Simulation summary

Crystal  Symmetry  Case  Method  Remark  Result  lab value
HgBa2Ca2Cu3O8  P4/mmm  biaxially strained by +1.5% in the (100) plane  GGA-PBEsol  -  average volume per atom 15.0 Å^3/atom  -
1T-HfSe2  P-3m1  shear strain of +2.25% between the [11-20] and [0001] directions  optB88-vdW  without LO-TO splitting  maximum zone-center phonon frequency (no LO-TO splitting) 208 cm-1  -
Ge2SnTiO6  P4mm  -  WC  -  average volume per atom 12.9 Å^3/atom  -
TiWS2Se2  -  2D form  GGA-PBEsol  -  average nearest-neighbor distance 2.437 Å; distance between the outermost atomic planes 3.231 Å; a-axis length 3.258 Å; b-axis length 5.727 Å; average W-site bond length (6 nearest neighbors) 2.466 Å  -
Si3N4  P63/m  P = 20 GPa, starting from P63  vdW-DF  -  computed minimum direct band gap 4.883 eV  Si3N4 (c (cubic), Fd-3m) at ambient pressure: band gap 4.8 eV
zinc-blende BeO  -  -  GGA-PBEsol  -  compression modulus 217 GPa  BeO (wurtzite, P63mc): bulk modulus 224 GPa
TlCdFeF6  P-31c  -  r2SCAN meta-GGA  -  computed lowest unoccupied minus highest occupied band energy on the Brillouin-zone sampling grid (can exceed the band gap, 0 if smaller than 0.1 eV) 2.24 eV  -
Y2ScAlO6  P4/mmm  -  GGA-PBE  doubtful  hole effective mass (harmonic mean over directions) 0.719 m₀  -
Mn2SSe  P3m1  -  MACE-MPA-0 (machine-learned potential)  -  elastic tensor component C44 12.93 GPa  -
Ga2STe2  -  2D form  PBE+D3  -  density of states within about 0.2 eV of the Fermi energy 0.373 states/eV per atom  -
Ta3NbSe16I2  F222  -1% strain applied along the [001] axis  GGA-PBEsol  -  a-axis length 12.77 Å; b-axis length 13.34 Å; lattice parameter c 13.24 Å; crystal density 6.339 g/cm^3; average nearest-neighbor distance 2.522 Å; shortest bond length from Ta to its first coordination sphere 2.583 Å  -
La2PbS4  I-42d  ε_biax = -2.4% in the (110) plane, all other strains zero  PBE0@PBE  -  computed minimum direct band gap 3.928 eV  -
Na2TiCr2O7  Fmmm  -  r2SCAN meta-GGA  -  maximum local spin moment 2.270 Bohr magnetons  -
NiVAsO6  Cc  -  GGA-PBEsol  -  average electron effective mass 1.39 m₀  -
Ti4MgZnS8  F-43m  -  MACE-MPA-0 (machine-learned potential)  -  polycrystalline longitudinal sound velocity 6.055 km s⁻¹; isotropic aggregate V_S 2.874 km s⁻¹; θ_D from the mean sound velocity 360.0 K  -
Sn5S3Te2  R-3m  -  SevenNet-l3i5 (machine-learned potential)  -  lowest zone-center optical phonon frequency (negative if imaginary) -79.56 cm-1  -
BeHg3S3Se  R3m  -  PET-OMAD-S (machine-learned potential)  -  arithmetic mean of the Voigt and Reuss shear moduli 14.67 GPa; modulus of elasticity (Hill average) 40.62 GPa; elastic tensor component C11 68.65 GPa; elastic tensor component C12 45.28 GPa; elastic tensor component C13 48.37 GPa; elastic tensor component C33 127.4 GPa  -
Ga2S3  -  2D form  HSE06@PBE  -  computed band gap 1.25 eV  -
B1 LaS  -  -  r2SCAN meta-GGA  -  average volume per atom 25.5 Å^3/atom  volume 25.08 Å³/atom (diffraction)
Zr2Ti3N5  I4/mmm  +1.5% biaxial strain in the (001) plane  GGA-PBEsol  -  density of states within about 0.2 eV of the Fermi energy 0.427 states/eV per atom; strain-induced change in total energy 9.092 meV per atom; direction-averaged in-plane stress σ_ip (positive for tension) 8.949 GPa  -
ScAl3O6  P-3m1  biaxially strained by -3% in the (0001) plane  HSE06 hybrid DFT  -  computed minimum direct band gap 6.464 eV  -
FeNiB2  Amm2  +1.5% strain along the [100] axis, no transverse cell relaxation  GGA-PBE  -  computed band gap 0.00 eV  -
1T-PtSe2  -  biaxially strained by -1% in the (0001) plane  r2SCAN meta-GGA  -  density of states within about 0.2 eV of the Fermi energy 0.191 states/eV per atom; average electron speed at the Fermi level 4.524 10⁵ m/s  -
Mg4Sn3SiN8  P3m1  -  PET-OMat-S (machine-learned potential)  without LO-TO splitting  maximum zone-center phonon frequency (no LO-TO splitting) 903 cm-1  -
AuO2  Fmmm  initial space group Fmmm, variant 1  optB88-vdW  -  average volume per atom 15.7 Å^3/atom  -
InAl3N4  Pm  -  r2SCAN meta-GGA  -  a-axis length 5.189 Å; b-axis length 3.195 Å; lattice parameter c 5.591 Å; crystal density 4.511 g/cm^3; average nearest-neighbor distance 1.911 Å; lattice angle β of the conventional cell 90.31 °  -
TiTaC2  R-3m  -  GGA-PBE  -  density of states within about 0.2 eV of the Fermi energy 0.292 states/eV per atom; average electron speed at the Fermi level 6.860 10⁵ m/s  -
In3Ga2Al2P7  R3m  -  DFT-LDA  -  enthalpy of formation -0.35 eV per atom  -
Al5C3N  P63/mmc  +2% uniaxial strain along [0001]  GGA-PBEsol  -  lowest zone-center optical phonon frequency (negative if imaginary) 85.07 cm-1; ⟨ε_∞⟩ 7.316; directionally averaged long-wavelength refractive index 2.705; n_e − n_o 0.193  -
Hf3IrSi4  Pm  constrained to the Ti3IrSi4 lattice  DFT-LDA  -  computed band gap 0.00 eV  -
Ga3AlO6  Cm  -0.75% biaxial strain in the (010) plane  GLLB-SC  -  computed band gap 5.34 eV  Al0.5Ga1.5O3 (alloy, monoclinic beta, C2/m): band gap 5.15 eV (film, XPS energy loss onset)
W2N  I41/amd  -  DFT-LDA  -  density of states within about 0.2 eV of the Fermi energy 0.583 states/eV per atom  -